Compound, Symmetry, System, Functional, Remark, Calculated bandgap energy [eV], measured
Ca3Mg, "P-6m2, no. 187", -, LDA (VWN), -, 0.0, -
La2PdIrMg4, "Amm2, no. 38", keeping the La2PdIrIn4 lattice, r2SCAN, -, 0.0, -
Ti6Nb2VZn3, "Cmmm, no. 65", "under biaxial strain of +2.4% in the (001) plane, other dimensions fixed", HISS, -, 0.0, -
Al3PSb2, "I-4m2, no. 119", 3 GPa, HSE06, -, 1.5, -
InPO4, "I41/amd, no. 141", -, HLE16, -, 3.8, "InPO4 (orthorhombic, Cmcm): band gap = 4.5 eV"
ZrFeRhGa, "F-43m, no. 216", -, HSE06, -, 0.9, -
Sr2CuInO3S, "P4/nmm, no. 129", "under biaxial strain of +1.6% in the (001) plane, other dimensions fixed", DSH, -, 2.8, "unstrained Sr2CuInO3S (P4/nmm): band gap = 2.29 eV (powder, diffuse reflectance)"
AgV4GaC2, "P-6m2, no. 187", -, HSE06, -, 0.0, -
K3F2Cl, "Immm, no. 71", -, DSH, -, 9.6, -
Ba2LuVO6, "Fm-3m, no. 225", -, MGGAC, -, 2.0, -
RbLiGeF6, P312, -, LDA, -, 6.1, -
Ga2B6N5P3, "P3m1, no. 156", -, r2SCAN, -, 0.6, -
Y2S2Te, "Immm, no. 71", -, HSE06, -, 2.6, -
GaAl2N3, "P4/nmm, no. 129", 5 GPa, DD-r2SCANH, -, 4.5, "GaAl2N3 (alloy, P63mc): band gap = 4.87 eV (film, optical transmittance and reflectance)"
MgZnCd5Te7, "Cm, no. 8", -, HSE12, -, 2.1, -
InGa2Al3Sb6, "P3m1, no. 156", "under biaxial strain of +2% in the (11-20) plane, other dimensions fixed", r2SCAN, -, 0.2, -
In2GaAl2N5, "Imm2, no. 44", -, evGW@r2SCAN, -, 2.3, -
PdHgS2, "P3m1, no. 156", keeping the PtHgS2 lattice, HSE06, doubtful: it relaxed to a cell whose proportions differ from the given one's by over 8%, 0.4, -
CdSnPSb, I212121, -, vdW-DF-C09, -, 0.0, -
TlAgTe, "P-6m2, no. 187", -, MN15-L, -, 0.0, -
Sc2Ni4BCSi2, "Amm2, no. 38", -, HSE06, -, 0.0, -
Na2Ca2AsP, "P-4m2, no. 115", -, r2SCANh, -, 2.5, -
K3TaSeTe3, R3m, -, DD-r2SCANH, -, 2.8, -
BaSb2Bi, "C2/m, no. 12", -, HSE06, -, 0.3, -